DFT results

- Pb4MgSe2Te3 [I-4m2]: HSE computed smallest direct gap 1.149 eV
- zinc blende indium(III) antimonide [F-43m]: SCAN volume 34 Å³ per atom [experimental value: volume = 34.12 Å³/atom (diffraction)]
- cubic SrMoO3 [Pm-3m]: revTPSS density of states within about 0.2 eV of the Fermi level 0.368 states/eV per atom
- CuAuZr2Hf2 [C2/m], -4.5% biaxial strain in the (010) plane, other dimensions held: GGA-PBEsol density of states within about 0.2 eV of the Fermi level 0.556 states/eV per atom, energy relative to the unstrained cell 80.70 meV/atom, mean in-plane stress, positive in tension -16.25 GPa
- Zn2ScAl3O8 [Cm]: GGA-PBEsol (remark: doubtful) hole mass (harmonic mean over directions) 1.521 m_e
- Ge2SbBiTe5 [P3m1]: LDA mean electron mass 0.10 electron masses
- 2H-WSe2 [P63/mmc]: GFN1-xTB (tight binding) volume 19 Å³ per atom [experimental value: volume = 20.26 Å³/atom (diffraction)]
- NbZrSr2O6 [P4/mmm]: GGA-PBEsol lowest optical phonon at the zone centre (negative if imaginary) -33.81 cm⁻¹
- Mo6C5 [C2/m], +1% uniaxial strain along [100]: GGA-PBEsol density of states within about 0.4 eV of the Fermi level 0.588 states/eV per atom, energy relative to the unstrained cell 0.966 meV/atom, uniaxial stress, positive in tension 3.151 GPa
- Zr2HfSr3O9 [P4/mmm], +2% uniaxial strain along [001], other dimensions held: GGA-PBEsol mean electron mass 0.50 electron masses
- Pd [Fm-3m]: PET-MAD-S 1.6 (machine-learned potential) volume 15 Å³ per atom [experimental value: volume = 14.71 Å³/atom (diffraction)]
- Ni4CoSi10 [R-3m], +2% uniaxial strain along [0001], other dimensions held: MACE-MPA-0 (machine-learned potential) energy relative to the unstrained cell 3.999 meV/atom, uniaxial stress, positive in tension 4.619 GPa